formula, symmetry, system, observed, functional, remark, result
Ga3AlN3P, "Pm, No. 6", -, -, r2SCAN, -, formation enthalpy -0.65 eV atom⁻¹
Mn2Mo2Cr3Ru, "Pmmm, No. 47", -, -, PBEsol, doubtful, bulk modulus B 201 GPa
In4NSb3, Pmm2, -, -, r2SCAN, -, crystallographic density D_x 5.979 g/cm3; mean nearest-neighbor separation 2.506 angstrom; cell parameter a 4.337 angstrom; unit cell dimension b 8.860 angstrom; c 6.060 angstrom; avg. NN distance at the Sb site (4 neighbors) 2.820 angstrom
TiTaAl, P63/mmc, -, -, r2SCAN, -, average volume per atom 16.6 Å³/atom
Ir2AgPt3Ni2Al8, "Amm2, No. 38", -, -, optB88-vdW, doubtful: it includes the strain energy of another functional's geometry, formation enthalpy -0.70 eV atom⁻¹
BaAgCrTe3, "P2_1/m, No. 11", ferromagnetic, -, r2SCAN, -, average volume per atom 29.5 Å³/atom
MnCo3Pt2Ni2, "P-4m2, No. 115", pressurized to 16 GPa, -, PBEsol+DMFT, -, largest lasting magnetic moment of any d shell in the paramagnetic regime 3.399 μ_B; largest instantaneous d-electron local moment 3.602 μ_B
HfZrOsCo, "F-43m, No. 216", -, -, r²SCAN+rVV10, -, average DOS within approximately ±0.2 eV of the Fermi level 0.368 states/eV per atom; mean Fermi velocity ⟨v_F⟩ 4.762 10⁵ m/s; spin polarization around the Fermi energy 55.34 %; maximum local spin moment 1.493 μ_B
Zr5In2Pb, "I4/mmm, No. 139", -, -, PET-OMat-S (machine-learned potential), -, Voigt–Reuss–Hill shear modulus 39.12 GPa; E_VRH 102.3 GPa; stiffness matrix element C11 122.5 GPa; stiffness matrix element C12 69.76 GPa; stiffness matrix element C13 75.74 GPa; stiffness matrix element C33 112.0 GPa
Ta6MoW4Fe, "Imm2, No. 44", -, -, SevenNet-l3i5 (machine-learned potential), -, bulk modulus B 244 GPa
titanium orthosilicate, "P2_1, No. 4", same cell size and shape as SiGeO4, -, B1WC, -, calculated minimum vertical band gap 5.322 eV
AgCu2O4, Imma, -1% biaxial strain in the (010) plane, -, r2SCAN, doubtful: two programs disagree under PBEsol, cell parameter a 5.927 angstrom
Cs2YScSe4, "P-3m1, No. 164", -, -, SevenNet-l3i5 (machine-learned potential), -, average volume per atom 31.5 Å³/atom
Hf2CrSi2, C2/m, spins ferromagnetic, -, PBEsol, -, average DOS within approximately ±0.4 eV of the Fermi level 0.664 states/eV per atom; spin polarization around the Fermi energy 11.13 %; maximum local spin moment 0.749 μ_B
lanthanum zirconate pyrochlore, -, -, volume 14.35 Å³/atom (diffraction), r²SCAN+SOC, -, average volume per atom 14.4 Å³/atom
TiSn2S6, R-3, -, -, r²SCAN+rVV10+SOC, doubtful: it includes the strain energy of another functional's geometry, formation enthalpy -0.85 eV atom⁻¹
FeIr9Cu2, P4/mmm, -, -, PET-OMat-S (machine-learned potential), without LO-TO splitting, top zone-centre optical mode 229 cm^-1
sulfur, "P2_1/c, No. 14", under biaxial strain of -2.4% in the (100) plane, -, HSE06+D3(BJ), -, calculated minimum vertical band gap 3.341 eV
Al5As4Sb, "I-4, No. 82", uniaxially strained by +0.75% along [001], -, r2SCAN, -, hole eff. mass (directional harmonic avg.) 0.274 m₀; E(ε) − E(0) 0.324 meV per atom; uniaxial stress (tension positive) 0.582 GPa
scandium oxyfluoride, "Pmmn, No. 59", -, -, G0W0+BSE, -, binding energy of the lowest zero-momentum exciton 1.296 eV; optical gap (lowest bright exciton) 6.827 eV; n(589 nm) with excitonic effects 1.783
Al8N4AsP3, Cm, +2.25% uniaxial strain along [010], -, r2SCAN, -, E(ε) − E(0) 4.618 meV per atom; uniaxial stress (tension positive) 4.395 GPa
CdZnTe2, "P-4m2, No. 115", uniaxially strained by +1% along [110], -, PET-OMAD-S (machine-learned potential), -, average volume per atom 31.1 Å³/atom
CdZn3O4, P-4m2, -1.5% biaxial strain in the (001) plane, -, rSCAN, -, average volume per atom 12.7 Å³/atom
cobalt distannide, "I4/mcm, No. 140", under biaxial strain of +0.8% in the (100) plane, -, SevenNet-l3i5 (machine-learned potential), -, E(ε) − E(0) 0.883 meV per atom; mean in-plane normal stress in the tension-positive convention 0.929 GPa